{"formula": "ZnMoO4", "sg": "P2/c", "xc": "HSE06 hybrid DFT", "calculated largest eigenvalue gap in the neighborhood of the Fermi level [eV]": 3.557, "calculated gap between the highest occupied and lowest unoccupied levels [eV]": 3.557, "observed": "band gap = 3.17 eV (powder, diffuse reflectance)"}
{"formula": "As3Ga2In", "sg": "P31m", "xc": "HSE06 hybrid DFT", "calculated largest eigenvalue gap in the neighborhood of the Fermi level [eV]": 0.689, "calculated gap between the highest occupied and lowest unoccupied levels [eV]": 0.689}
{"formula": "HgMg2Te6Zn3", "sg": "P3m1", "case": "substitutional chlorine on the tellurium site (site 1 of 6), 1-in-18 replacement", "xc": "r2SCAN meta-GGA", "calculated largest eigenvalue gap in the neighborhood of the Fermi level [eV]": 0.724, "calculated gap between the highest occupied and lowest unoccupied levels [eV]": 0.000}
{"formula": "Cl9Cs5Nb2S4", "sg": "Immm", "case": "substitutional titanium on the niobium site, 1-in-4 replacement", "xc": "r2SCAN+rVV10", "calculated largest eigenvalue gap in the neighborhood of the Fermi level [eV]": 0.883, "calculated gap between the highest occupied and lowest unoccupied levels [eV]": 0.883}
{"formula": "K2UF6 (potassium hexafluorouranate(IV))", "sg": "P-62m", "case": "neutral fluorine vacancy (5-fold site), 27-site supercell", "xc": "r2SCAN meta-GGA", "calculated largest eigenvalue gap in the neighborhood of the Fermi level [eV]": 4.325, "calculated gap between the highest occupied and lowest unoccupied levels [eV]": 0.107}
{"formula": "BiO3Sc", "sg": "P-1", "case": "neutral oxygen vacancy (next to 1 Bi and 1 Sc), 30-site supercell", "xc": "WC", "calculated largest eigenvalue gap in the neighborhood of the Fermi level [eV]": 1.096, "calculated gap between the highest occupied and lowest unoccupied levels [eV]": 1.096}
{"formula": "Ga2N8Si3Zn3", "sg": "Cmm2", "case": "substitutional indium on the zinc site (4-fold site), 1-in-6 replacement", "xc": "OFR2", "calculated largest eigenvalue gap in the neighborhood of the Fermi level [eV]": 0.318, "calculated gap between the highest occupied and lowest unoccupied levels [eV]": 0.000}
{"formula": "Bi2Al4O9", "sg": "Pbam", "case": "Se substituting for O (site 2 of 4), 1 in 18", "xc": "r2SCAN meta-GGA", "calculated largest eigenvalue gap in the neighborhood of the Fermi level [eV]": 2.414, "calculated gap between the highest occupied and lowest unoccupied levels [eV]": 2.414}
{"formula": "RbICl", "sg": "P-1", "case": "Ca substituting for Rb, 1 in 10", "xc": "HSE06 hybrid DFT", "remark": "doubtful", "calculated largest eigenvalue gap in the neighborhood of the Fermi level [eV]": 1.569}
{"formula": "Cl6CrCsV", "sg": "P312", "case": "neutral chlorine vacancy, 27-site supercell", "xc": "HSE06 hybrid DFT", "remark": "doubtful", "calculated largest eigenvalue gap in the neighborhood of the Fermi level [eV]": 1.614}
{"formula": "Cd3S3SeZn", "sg": "Amm2", "case": "neutral native cadmium interstitial, 32-site supercell", "xc": "r2SCANh", "calculated largest eigenvalue gap in the neighborhood of the Fermi level [eV]": 0.971, "calculated gap between the highest occupied and lowest unoccupied levels [eV]": 0.971}
{"formula": "BeCrS7Y3", "sg": "P63", "case": "substitutional bromine on the sulfur site (site 2 of 3), 1-in-14 replacement", "xc": "r2SCAN+rVV10", "remark": "not the ground state", "calculated largest eigenvalue gap in the neighborhood of the Fermi level [eV]": 0.831, "calculated gap between the highest occupied and lowest unoccupied levels [eV]": 0.432}